1. Al3In3NP5 in P3m1, at 3 GPa: r2SCAN volume per atom 20.6 Å^3/atom
2. Ta2Hf2CN3 in P3m1: r2SCAN volume per atom 11.2 Å^3/atom
3. GaTlAg2O4 in P-3m1: MS-B86bl volume per atom 14.3 Å^3/atom
4. Mg5Y in P6/mmm: r²SCAN+SOC volume per atom 25.0 Å^3/atom
5. costibite cobalt antimony sulfide: HSE12s volume per atom 17.0 Å^3/atom; vs experimental value: volume = 17.15 Å³/atom (diffraction)
6. SrMgO2 in P4/mmm: PBEsol volume per atom 13.8 Å^3/atom
7. GaNiFeMn in F-43m: MACE-MPA-0 (machine-learned potential) volume per atom 12.1 Å^3/atom
8. InAl2NSb2 in Cm: MS-B86bl volume per atom 23.1 Å^3/atom